| formula | space group | system | method | remark | result | experiment |
|---|---|---|---|---|---|---|
| orthorhombic CSi₇ | Pmm2 | - | r2SCAN | - | shear modulus (Hill average) 80.54 GPa; Young's modulus (Hill average) 194.1 GPa; Poisson's ratio (Hill average) 0.205; Vickers hardness (empirical estimate) 12.16 GPa; longitudinal speed of sound in a polycrystal 9.305 km/s; transverse speed of sound in a polycrystal 5.668 km/s | - |
| SrBi2S4 | R-3m | - | rVV10 | - | hole mass (harmonic mean over directions) 0.560 m_e; shear modulus (Hill average) 23.43 GPa; Young's modulus (Hill average) 58.96 GPa; elastic constant C11 89.05 GPa; elastic constant C12 26.86 GPa | - |
| tetragonal Ru₃Ti₅ | P4/mmm | - | LDA | - | density of states within about 0.2 eV of the Fermi level 0.670 states/eV per atom | - |
| BaFe2C2 | I4/mmm | -1.5% biaxial strain in the (001) plane | SOGGA | without LO-TO splitting | top optical phonon 658 cm⁻¹ | - |
| orthorhombic GaZnPt₆ | Cmmm | - | LDA | - | density of states within about 0.4 eV of the Fermi level 0.907 states/eV per atom | - |
| SrCaY2Au4Zn4 | C2/m | -1.2% biaxial strain in the (001) plane | vdW-DF-cx | doubtful: the average over energy may be far from the value at the Fermi level itself, and can even change the other way | density of states within about 0.4 eV of the Fermi level 0.609 states/eV per atom | - |
| 10H-carborundum | P3m1 | uniaxially strained by -1% along [0001] | Tersoff (force field) | - | energy relative to the unstrained cell 1.735 meV/atom; uniaxial stress, positive in tension -5.387 GPa | - |
| rhombohedral ordered Sn₀.₂Ge₀.₈Se₀.₈Te₀.₂ | R3m | +0.75% equibiaxial strain in (0001) | PBEsol | - | lowest optical phonon at the zone centre (negative if imaginary) 33.91 cm⁻¹ | - |
| monoclinic Ge₃S₅Se | Cm | - | rVV10 | without LO-TO splitting | top optical phonon 350 cm⁻¹ | - |
| coloradoite (mercury(II) telluride) | - | uniaxially strained by +1% along [111] | PBEsol | - | volume 34.6 Å³ per atom | unstrained HgTe (F-43m): volume = 33.50 Å³/atom (diffraction) |
| orthorhombic RuHf₃ | Immm | - | SevenNet-l3i5 (machine-learned potential) | - | volume 19.7 Å³ per atom | - |
| hexagonal molybdenum(IV) telluride | P6₃mc | - | LDA | doubtful: it includes the strain energy of another functional's geometry | energy of formation -0.25 eV per atom | MoTe2 (P21/m): formation enthalpy = -84 kJ/mol (powder, 298.15 K, quoted from O'Hare and Hope) |